{"compound": "wurtzite indium monophosphide", "system": "+0.8% axial strain in the [1-100] direction", "method": "GGA-PBE", "calculated energy gap [eV]": 0.4, "experiment": "InP (P63mc): band gap = 1.42 eV (nanostructure, 300 K, photoluminescence)"}
{"compound": "InTiMgC", "space_group": "No. 187", "method": "r²SCAN", "calculated energy gap [eV]": 0.0}
{"compound": "WMoO6", "space_group": "No. 99", "system": "-1.5% axial strain in the [100] direction", "method": "LAK", "calculated energy gap [eV]": 0.6}
{"compound": "InGaAlP3", "space_group": "Imm2", "system": "+2% biaxial strain in the (001) plane, other dimensions held", "method": "PBE0@PBE", "calculated energy gap [eV]": 2.5}
{"compound": "Ru2BaP2", "space_group": "No. 139", "method": "RPBE", "calculated energy gap [eV]": 0.0}
{"compound": "stannite copper cadmium tin selenide", "space_group": "No. 121", "system": "(001) in-plane biaxial strain of -0.8%", "method": "HSE", "calculated energy gap [eV]": 0.6, "experiment": "unstrained Cu2CdSnSe4 (tetragonal, I-42m): band gap = 0.96 eV"}
{"compound": "Sn4NbSc", "space_group": "No. 22", "method": "r²SCAN", "calculated energy gap [eV]": 0.0}
{"compound": "zircon-type lutetium(III) phosphate", "method": "GGA-PBE", "calculated energy gap [eV]": 5.7, "experiment": "band gap = 8.27 eV (approximate value)"}
{"compound": "Bi2ScAlO6", "space_group": "C2/m", "method": "SCAN", "calculated energy gap [eV]": 1.7}
{"compound": "MoWV2S8", "space_group": "No. 187", "system": "(0001) biaxial strain, ε∥ = +1.5%, ε⊥ = 0", "method": "DFT-LDA", "calculated energy gap [eV]": 0.0}
{"compound": "In3GaAl2N6", "space_group": "P3m1", "system": "+1.5% biaxial strain in the (10-10) plane", "method": "revTPSS", "remark": "doubtful: the gap is so narrow that the bands may be crossed or inverted", "calculated energy gap [eV]": 0.0}
{"compound": "Nb4Pd3P8", "space_group": "P-4m2", "method": "GGA-PBEsol", "calculated energy gap [eV]": 0.0}